Computed values

At the r2SCAN, harmonic level, BeB2O4 [Pc] shows a lowest Γ-point optical phonon frequency (r2SCAN, negative if imaginary) of 322 cm⁻¹, a r2SCAN maximum zone-center phonon frequency without the nonanalytic correction of 1137 cm⁻¹, a minimum r2SCAN phonon frequency at cell-doubling zone-boundary points (negative if imaginary) of 195 cm⁻¹, a highest phonon frequency calculated with r2SCAN of 1274 cm⁻¹, a mean vibrational frequency from the r²SCAN functional of 704 cm⁻¹ and a first phonon band gap edge ratio from r2SCAN (upper/lower, 1 when there is no gap) of 1.
According to r2SCAN, harmonic, Nb3Al5Ga6MgO24 [Cm, #8] has a lowest Γ-point optical phonon frequency (r2SCAN, negative if imaginary) of 55 cm⁻¹, a r2SCAN maximum zone-center phonon frequency without the nonanalytic correction of 850 cm⁻¹, a minimum r2SCAN phonon frequency at cell-doubling zone-boundary points (negative if imaginary) of 35 cm⁻¹, a r²SCAN minimum phonon frequency (negative if imaginary, otherwise set to 0) of 0 cm⁻¹, a highest phonon frequency calculated with r2SCAN of 864 cm⁻¹ and a mean vibrational frequency from the r²SCAN functional of 422 cm⁻¹.
According to r2SCAN, harmonic, MoO3 [P6_3/m, #176] has a lowest Γ-point optical phonon frequency (r2SCAN, negative if imaginary) of 45 cm⁻¹, a r2SCAN maximum zone-center phonon frequency without the nonanalytic correction of 1046 cm⁻¹, a minimum r2SCAN phonon frequency at cell-doubling zone-boundary points (negative if imaginary) of 19 cm⁻¹, a r²SCAN minimum phonon frequency (negative if imaginary, otherwise set to 0) of 0 cm⁻¹, a highest phonon frequency calculated with r2SCAN of 1054 cm⁻¹ and a mean vibrational frequency from the r²SCAN functional of 410 cm⁻¹. In experiments on MoO3 (alpha, orthorhombic layered, Pnma), the highest zone-centre phonon is 992 cm⁻¹ (300 K, micro-Raman).
At the r2SCAN, harmonic level, SnTiF6 [P1, #1] shows a lowest Γ-point optical phonon frequency (r2SCAN, negative if imaginary) of 29 cm⁻¹, a r2SCAN maximum zone-center phonon frequency without the nonanalytic correction of 694 cm⁻¹, a minimum r2SCAN phonon frequency at cell-doubling zone-boundary points (negative if imaginary) of 18 cm⁻¹, a r²SCAN minimum phonon frequency (negative if imaginary, otherwise set to 0) of 0 cm⁻¹, a highest phonon frequency calculated with r2SCAN of 722 cm⁻¹ and a mean vibrational frequency from the r²SCAN functional of 263 cm⁻¹.
According to r2SCAN, harmonic, Ni28Nb4Ta5 [C2/m, #12] has a lowest Γ-point optical phonon frequency (r2SCAN, negative if imaginary) of 31 cm⁻¹, a r2SCAN maximum zone-center phonon frequency without the nonanalytic correction of 259 cm⁻¹, a minimum r2SCAN phonon frequency at cell-doubling zone-boundary points (negative if imaginary) of 15 cm⁻¹, a r²SCAN minimum phonon frequency (negative if imaginary, otherwise set to 0) of 0 cm⁻¹, a highest phonon frequency calculated with r2SCAN of 266 cm⁻¹ and a mean vibrational frequency from the r²SCAN functional of 189 cm⁻¹.
At the r2SCAN, harmonic level, HfPo7O16 [C2/c, #15] shows a lowest Γ-point optical phonon frequency (r2SCAN, negative if imaginary) of -44 cm⁻¹, a r2SCAN maximum zone-center phonon frequency without the nonanalytic correction of 773 cm⁻¹, a minimum r2SCAN phonon frequency at cell-doubling zone-boundary points (negative if imaginary) of -16 cm⁻¹, a r²SCAN minimum phonon frequency (negative if imaginary, otherwise set to 0) of -44 cm⁻¹ and a highest phonon frequency calculated with r2SCAN of 774 cm⁻¹.
At the r2SCAN, harmonic level, Ru2ScGe2 [I4/mmm, #139] (element: Sc) shows a lowest Γ-point optical phonon frequency (r2SCAN, negative if imaginary) of 84 cm⁻¹, a r2SCAN maximum zone-center phonon frequency without the nonanalytic correction of 305 cm⁻¹, a minimum r2SCAN phonon frequency at cell-doubling zone-boundary points (negative if imaginary) of 51 cm⁻¹, a r²SCAN minimum phonon frequency (negative if imaginary, otherwise set to 0) of 0 cm⁻¹, a highest phonon frequency calculated with r2SCAN of 313 cm⁻¹ and a mean vibrational frequency from the r²SCAN functional of 181 cm⁻¹.
At the r2SCAN, harmonic level, Bi2RbCs [P2_12_12_1, #19] shows a lowest Γ-point optical phonon frequency (r2SCAN, negative if imaginary) of 17 cm⁻¹, a r2SCAN maximum zone-center phonon frequency without the nonanalytic correction of 107 cm⁻¹, a minimum r2SCAN phonon frequency at cell-doubling zone-boundary points (negative if imaginary) of 11 cm⁻¹, a r²SCAN minimum phonon frequency (negative if imaginary, otherwise set to 0) of 0 cm⁻¹, a highest phonon frequency calculated with r2SCAN of 110 cm⁻¹ and a mean vibrational frequency from the r²SCAN functional of 58 cm⁻¹.
At the r2SCAN, harmonic level, CsBaP [Pnma] (element: Ba) shows a lowest Γ-point optical phonon frequency (r2SCAN, negative if imaginary) of 39 cm⁻¹, a r2SCAN maximum zone-center phonon frequency without the nonanalytic correction of 222 cm⁻¹, a minimum r2SCAN phonon frequency at cell-doubling zone-boundary points (negative if imaginary) of 26 cm⁻¹, a r²SCAN minimum phonon frequency (negative if imaginary, otherwise set to 0) of 0 cm⁻¹, a highest phonon frequency calculated with r2SCAN of 231 cm⁻¹ and a mean vibrational frequency from the r²SCAN functional of 98 cm⁻¹.
According to r2SCAN+rVV10, harmonic, Si2TeS3 [C2] has a lowest Γ-point optical phonon frequency (r2SCAN, negative if imaginary) of 78 cm⁻¹, a r2SCAN maximum zone-center phonon frequency without the nonanalytic correction of 527 cm⁻¹, a minimum r2SCAN phonon frequency at cell-doubling zone-boundary points (negative if imaginary) of 31 cm⁻¹, a r²SCAN minimum phonon frequency (negative if imaginary, otherwise set to 0) of 0 cm⁻¹, a highest phonon frequency calculated with r2SCAN of 564 cm⁻¹ and a mean vibrational frequency from the r²SCAN functional of 268 cm⁻¹.
At the r2SCAN, harmonic level, AuLaBa2O6 [C2/m, #12] (element: Au) shows a lowest Γ-point optical phonon frequency (r2SCAN, negative if imaginary) of 33 cm⁻¹, a r2SCAN maximum zone-center phonon frequency without the nonanalytic correction of 687 cm⁻¹, a minimum r2SCAN phonon frequency at cell-doubling zone-boundary points (negative if imaginary) of 42 cm⁻¹, a r²SCAN minimum phonon frequency (negative if imaginary, otherwise set to 0) of 0 cm⁻¹, a highest phonon frequency calculated with r2SCAN of 720 cm⁻¹ and a mean vibrational frequency from the r²SCAN functional of 276 cm⁻¹.
According to r2SCAN, harmonic, TiC [P6_3/mmc, #194] has a lowest Γ-point optical phonon frequency (r2SCAN, negative if imaginary) of 94 cm⁻¹, a r2SCAN maximum zone-center phonon frequency without the nonanalytic correction of 716 cm⁻¹, a minimum r2SCAN phonon frequency at cell-doubling zone-boundary points (negative if imaginary) of 65 cm⁻¹, a r²SCAN minimum phonon frequency (negative if imaginary, otherwise set to 0) of 0 cm⁻¹, a highest phonon frequency calculated with r2SCAN of 716 cm⁻¹ and a mean vibrational frequency from the r²SCAN functional of 417 cm⁻¹.
According to r2SCAN, harmonic, Ni6NbTa [Pmm2, #25] has a lowest Γ-point optical phonon frequency (r2SCAN, negative if imaginary) of 124 cm⁻¹, a r2SCAN maximum zone-center phonon frequency without the nonanalytic correction of 269 cm⁻¹, a minimum r2SCAN phonon frequency at cell-doubling zone-boundary points (negative if imaginary) of 70 cm⁻¹, a r²SCAN minimum phonon frequency (negative if imaginary, otherwise set to 0) of 0 cm⁻¹, a highest phonon frequency calculated with r2SCAN of 284 cm⁻¹ and a mean vibrational frequency from the r²SCAN functional of 191 cm⁻¹.
At the r2SCAN+rVV10, harmonic level, Mg2PtAg [Fm-3m] shows a lowest Γ-point optical phonon frequency (r2SCAN, negative if imaginary) of 94 cm⁻¹, a r2SCAN maximum zone-center phonon frequency without the nonanalytic correction of 289 cm⁻¹, a minimum r2SCAN phonon frequency at cell-doubling zone-boundary points (negative if imaginary) of 56 cm⁻¹, a r²SCAN minimum phonon frequency (negative if imaginary, otherwise set to 0) of 0 cm⁻¹, a highest phonon frequency calculated with r2SCAN of 306 cm⁻¹ and a mean vibrational frequency from the r²SCAN functional of 170 cm⁻¹.
At the r2SCAN, harmonic level, Hf2AlC MAX phase [P63/mmc] (element: Al) shows a lowest Γ-point optical phonon frequency (r2SCAN, negative if imaginary) of 54 cm⁻¹, a r2SCAN maximum zone-center phonon frequency without the nonanalytic correction of 600 cm⁻¹, a minimum r2SCAN phonon frequency at cell-doubling zone-boundary points (negative if imaginary) of 37 cm⁻¹, a r²SCAN minimum phonon frequency (negative if imaginary, otherwise set to 0) of 0 cm⁻¹, a highest phonon frequency calculated with r2SCAN of 640 cm⁻¹ and a mean vibrational frequency from the r²SCAN functional of 272 cm⁻¹.
According to r2SCAN, harmonic, Mg5SeS4 [R3m, #160] has a lowest Γ-point optical phonon frequency (r2SCAN, negative if imaginary) of 45 cm⁻¹, a r2SCAN maximum zone-center phonon frequency without the nonanalytic correction of 410 cm⁻¹, a minimum r2SCAN phonon frequency at cell-doubling zone-boundary points (negative if imaginary) of 25 cm⁻¹, a r²SCAN minimum phonon frequency (negative if imaginary, otherwise set to 0) of 0 cm⁻¹, a highest phonon frequency calculated with r2SCAN of 424 cm⁻¹ and a mean vibrational frequency from the r²SCAN functional of 237 cm⁻¹.